Formula  Symmetry  System  Method  Result  measured
tetragonal CaLaF5  I4_1md  -  r²SCAN  formation energy -4.3 eV/atom  -
IrTcI4Cl2  C2/m  -  r²SCAN+rVV10  computed least direct gap 0.31 eV  -
monoclinic UTa4C5  C2/m  -  r²SCAN  volume 12 Å³/atom  -
tetragonal Ba3Pb2O7  I4/mmm  -  r²SCAN  magnetic moment 0.0 μB/atom  -
orthorhombic Sr2FeO2(BO3)  Ima2  -  r²SCAN+U  magnetic moment 0.0 μB/atom  -
orthorhombic Cd2Au2I5Br  F222  -  GGA-PBE  magnetic moment 0.0 μB/atom  -
orthorhombic Li3VS4  Pmn2_1  -  r²SCAN  volume 21 Å³/atom  -
triclinic Na2Bi2Sc3F17  P-1  ISPIN = 1  r²SCAN+rVV10  bulk modulus 33 GPa  -
KTaSe3  P63mc  -  GGA-PBE  density 5.17 g/cm³; energy above competing phases -23 meV/atom; cohesive energy 4.31 eV/atom; states at Fermi level 0.14 per eV per atom  -
monoclinic Na2FeO3  Cc  -  r²SCAN+U  volume 12 Å³/atom  -
cubic LiMgNbRu  F-43m  -  r²SCAN  volume 15 Å³/atom  -
rhombohedral PbCuI3  R-3  -  r²SCAN+rVV10  formation energy -0.5 eV/atom  -
monoclinic Sr4SiIBr3  C2/m  -  r²SCAN  density 3.65 g/cm³; energy above competing phases 29 meV/atom; cohesive energy 3.59 eV/atom  -
tetragonal BiOI  -  -  an optimally tuned hybrid (PBE-based)  tuned share of exact exchange at short range 34.3 %; spread of the Wannier function that it's tuned on 3.28 Å²  -
triclinic Rb3Co4O8  P1  -  r²SCAN+U  largest atomic moment 2.88 μB; magnetisation 0.05 T; lead of parallel spins over the best other order -338.2 meV per magnetic atom  -
Na3Mn4Te6  C2/m  -  r²SCAN  magnetic moment 0.0 μB/atom  -
tetragonal MnTiO4  I4_1md  -  r²SCAN  bulk modulus 242 GPa  -
rhombohedral Fe3ScO6  R3  -  GGA-PBE  magnetic moment 0.5 μB/atom  -
monoclinic SrSnS2  P2_1/c  -  r²SCAN+rVV10  volume 26 Å³/atom  -
tetragonal CaPt3B  P4mm  -  GGA-PBE  bulk modulus 157 GPa  -
orthorhombic TlS  Pnma  -  r²SCAN  computed band gap 1.5 eV  TlS (I4/mcm): band gap = 0.9 eV
tetragonal LiNbO3  I4/m  -  r²SCAN  density 2.71 g/cm³; energy above competing phases 194 meV/atom; cohesive energy 5.91 eV/atom  LiNbO3 (point group 3m, R3c): density = 4.7 g/cm³ (single crystal)
β-Ni3Sb  Fm-3m  -  r²SCAN+rVV10  volume 12 Å³/atom  Ni3Sb (Pmmn): volume = 13.02 Å³/atom (diffraction)
monoclinic NiCoTe4  P2/m  -  r²SCAN+rVV10  formation energy -0.2 eV/atom  -
cubic LiCa2Ga  Fm-3m  element: Li  r²SCAN  mean voltage of taking out all its Li 0.39 V; energy above rivals once emptied of Li 122 meV per atom  -
rhombohedral SrMg2Mo3O12  R-3c  -  r²SCAN+U  formation energy -2.5 eV/atom  -
tetragonal NaPb2GdTe4  I4/mmm  -  r²SCAN+rVV10  computed least direct gap 1.32 eV  -
cubic Dy4Ir7Sn6  Im-3m  -  r²SCAN  density 13.58 g/cm³; energy above competing phases -36 meV/atom; states at Fermi level 0.32 per eV per atom  -
hexagonal Mo3B2Se9  P-62m  -  r²SCAN+D4  density 5.71 g/cm³; energy above competing phases 45 meV/atom  -
monoclinic Li3Mn2BeP3  Cm  -  r²SCAN  magnetic moment 0.0 μB/atom  -
Mn3O5(OH)  Cm  -  r²SCAN+U+rVV10  volume 9 Å³/atom  -
orthorhombic LaCo2SbN  Cmcm  -  r²SCAN  formation energy -0.6 eV/atom  -